formula	space group	functional	remark	net magnetic moment [μB per atom]	experiment
Th3P4-type La₃Se₄	-	RPBE	-	0.00	-
MnPt	P4/mmm	vdW-DF2	in its own antiferromagnetic order	0.00	-
Eu1 K1 P1 Se4	P2₁/m, #11	r2SCAN+D3	-	1.00	-
rhombohedral bismuth iron oxide	R3c, #161	r2SCANh	in its own antiferromagnetic order	0.00	BiFeO3 (perovskite): saturation moment per atom 0.01 μB (in a saturating field, 5 K, weak ferromagnetism of canted antiferromagnet, epitaxial film, SQUID magnetometry)
CoP (cobalt monophosphide)	Pnma, #62	vdW-DF3-opt2	-	0.00	-
CuAl2O4	Fd-3m	optB86b-vdW	-	0.14	-
A15 vanadium-gallium	-	HSE06+D3	in its own antiferromagnetic order	0.00	-
C15 ZrZn2	Fd-3m	vdW-DF2	-	0.27	saturation moment per atom 0.0567 μB (cubic Laves C15, extrapolated to zero temperature and zero field)
hexagonal lutetium manganite	P6₃cm, #185	vdW-DF2	in its own antiferromagnetic order	0.00	-
Nb-Co compound NbCo₃	P6₃mc, #186	AM05	-	0.45	NbCo3 (C15, Fd-3m): saturation moment per atom 0.128 μB
MgCu2-type ZrFe₂	-	DFT-PBE	-	1.02	saturation moment per atom 1.047 μB (4.2 K, saturation magnetization)
A15 V₃Ge	Pm3̄n, #223	r2SCAN+D4	-	0.12	-
europium gold antimonide (EuAuSb)	P6₃/mmc, #194	DFT-PBEsol	-	2.33	saturation moment per atom 2.28 μB (single crystal, in a saturating field, along c, Isothermal magnetization at 2 K)
lead manganese oxide (Pb₂MnO₄)	P4̄2₁c, #114	vdW-DF2	in its own antiferromagnetic order	0.00	-
Co3Al2Si3O12	Ia-3d	hybrid DFT (HSE06)	in its own antiferromagnetic order	0.00	-
vuorelainenite (MnV₂O₄)	-	AM05	-	0.17	saturation moment per atom 0.3 μB (spinel, 4.2 K)